First-principles data

We ran r2SCAN on YIn2AlN4 in I4/mmm and found that its calculated band gap is 0.77 eV.
We ran HSE06@PBE on Sr2HfSnO6 in C2/m and found that its calculated band gap is 5.91 eV.
When orthorhombic Ge₂SnSiO₈ in Immm ((010) in-plane biaxial strain of -2.4%, no out-of-plane cell relaxation) is calculated with PBE0@PBE, the calculated band gap is 5.24 eV.
We ran PBE on Si2VMo2N5 in R3m (+1.5% uniaxial strain along [0001]) and found that its calculated band gap is 0.00 eV.
We ran HSE06 on cubic KO₄Cl in F4̄3m and found that its calculated band gap is 6.87 eV. Experimentally, KO4Cl (Pnma) has a band gap of 6.0 eV (approximate value).
When cubic BaZrO3 in Pm-3m (-2% uniaxial strain along [111]) is calculated with LDA, the calculated band gap is 2.95 eV. When unstrained BaZrO3 (cubic perovskite, Pm-3m) is measured, the band gap is 4.8 eV (powder, UV-visible spectroscopy).
When tetragonal SrSnTi₂O₆ in P4/mmm is calculated with LAK, the calculated band gap is 1.93 eV.
When trigonal VHfTaSe₆ in P3m1 ((0001) in-plane biaxial strain of +3%, no out-of-plane cell relaxation) is calculated with PBE+D3(BJ), the calculated band gap is 0.00 eV.
We ran GW (G0W0 from PBE) on monoclinic YScGa₄N₆ in Cm and found that its calculated band gap is 3.68 eV.
When h-scandium nitride is calculated with GW (G0W0 from PBE), the calculated band gap is 1.55 eV. When ScN (Fm-3m) is measured, the band gap is 0.9 eV.
We ran LDA on tetragonal Cs₂PbSnI₆ in P4/m and found that its calculated band gap is 0.57 eV. Experimentally, Cs2PbSnI6 (alloy, Pnma) has a band gap of 1.35 eV (film, optical absorption onset).
We ran HSE03 on rhombohedral Li₃BiS₃ in R3c (under an applied pressure of 5 GPa) and found that its calculated band gap is 2.74 eV.